Compound, Symmetry, Case, Method, Remark, Result, observed
Ti3Nb2VN6, Amm2, +3% biaxial strain in the (001) plane, PET-OMat-S (machine-learned potential), -, volume 10.3 Å^3/atom, -
monoclinic NiCoB₂, P2₁/m, uniaxial [100] strain of -0.5%, PBEsol, -, maximum first-shell Co–neighbour separation r_max 2.131 Å; avg. transverse strain εT 0.167 %, -
orthorhombic Ti₂ZrNbGe₂Si₆, C222, -, PBEsol, -, density of states within about 0.4 eV of the Fermi energy 0.292 states/eV per atom, -
monoclinic titanium tetrachloride, P2/c, at the lattice parameters of HfCl₄, LDA, doubtful, mh* (harmonic average over directions) 1.762 m₀, -
monoclinic Li₂H₂SeO₅, P2₁, uniaxial [001] strain of -2.4%, SCAN, -, average electron effective mass 0.75 m₀, -
tetragonal CdHgBr₄, P4̄m2, +2% (001) biaxial strain, PBE+D3(BJ), -, energy relative to the unstrained structure 1.286 meV atom⁻¹; mean in-plane normal stress in the tension-positive convention 0.319 GPa, -
orthorhombic GeSnO₂, Pma2, -, rev-vdW-DF2, -, volume 16.7 Å^3/atom, -
trigonal Cu₂SnF₆, P3̄1m, -, SevenNet-0 (machine-learned potential), doubtful: the cell is unstable against strain in DFT, elastic stiffness coefficient c11 64.50 GPa; elastic stiffness coefficient c12 74.59 GPa; elastic stiffness coefficient c13 64.93 GPa; elastic stiffness coefficient c33 101.1 GPa; elastic stiffness coefficient c44 -17.91 GPa, -
tetragonal Al₂TaNbO₈, I4̄m2, -, MACE-MPA-0 (machine-learned potential), -, elastic stiffness coefficient c44 35.08 GPa; Poisson's ratio (Hill) 0.369; longitudinal sound velocity vl (polycrystalline) 7.396 km/s; transverse wave speed cT in a polycrystalline solid 3.370 km/s; θD from elastic constants 508.5 K, -
orthorhombic TiNbMo₂, Imm2, -2.25% (001) biaxial strain, PBE, -, maximum first-shell Ti–neighbour separation r_max 3.190 Å; perpendicular strain ε⊥ along the (001) normal 2.220 %, -
CsVMo2O8, P-3m1, at 4 GPa, PBEsol, -, maximum site-projected spin moment 1.490 μ_B, -
orthorhombic VPtNi, Imm2, uniaxial [100] strain of -2%, PBEsol, -, maximum first-shell V–neighbour separation r_max 2.698 Å; avg. transverse strain εT 0.576 %, -
wurtzite indium antimonide, -, +3% (112̄0) biaxial strain, PET-OMat-S (machine-learned potential), -, lowest Γ-point phonon frequency excluding acoustic modes (imaginary reported as negative) 32.56 cm⁻¹, -
La2ScLuO6, Pm, +1% uniaxial strain along [001], PBE, -, "energy relative to the unstrained structure 0.485 meV atom⁻¹; uniaxial stress (+ tensile, − compressive) 1.172 GPa", -
GaAlN2, Cm, Cm order with 50% unlike pairs, PET-OMAD-S+D3(BJ) (machine-learned potential), -, volume 10.7 Å^3/atom, -
SnO2, P42/nmc, on the lattice of ZrO2, AM05, -, incompressibility 209 GPa, "unstrained SnO2 (cassiterite (rutile structure), P42/mnm): bulk modulus = 212.3 GPa (298 K, adiabatic)"
Mg3O2Se, P-3m1, -, WC, -, elastic stiffness coefficient c44 71.04 GPa; Poisson's ratio (Hill) 0.298; longitudinal sound velocity vl (polycrystalline) 6.660 km/s; transverse wave speed cT in a polycrystalline solid 3.572 km/s; θD from elastic constants 504.7 K, -
orthorhombic Ag₁₁CuSn₄, Pmm2, -2.4% (001) biaxial strain, revTPSS, "doubtful: the k-mesh, or the interpolation on it, may be too coarse", density of states within about 0.4 eV of the Fermi energy 0.272 states/eV per atom, -
tetragonal tantalum phosphide, I4₁md, -, PBE, -, incompressibility 205 GPa, bulk modulus = 225 GPa (synchrotron XRD in a diamond anvil cell)
cubic HfCoSi, F4̄3m, "(110) in-plane biaxial strain of -2.25%, no out-of-plane cell relaxation", PBEsol, -, mean nearest-neighbour distance 2.421 Å; shortest Co–neighbor distance in the first coordination shell 2.416 Å; maximum first-shell Co–neighbour separation r_max 2.463 Å, -
tetragonal MnFe₂Pt₄Ni₅, P4mm, uniaxial [001] strain of -3%, PBEsol, -, avg. transverse strain εT 1.130 %, -
trigonal ScInN₂, P3m1, -, PBE, doubtful, mh* (harmonic average over directions) 0.577 m₀, -
tetragonal iron digermanide, P4/mmm, -, PBE, -, formation energy -0.03 eV/atom, -
alpha-manganese sulfide, -, -1.2% (001) biaxial strain, revPBE, not the ground state, density of states within about 0.2 eV of the Fermi energy 0.500 states/eV per atom; average electron speed at the Fermi level 5.530 10⁵ m/s; spin polarization around the Fermi energy -2.64 %; maximum site-projected spin moment 4.120 μ_B, "unstrained MnS (α, Fm-3m): ordered moment = 5 μB (for Mn, low temperature, neutron diffraction)"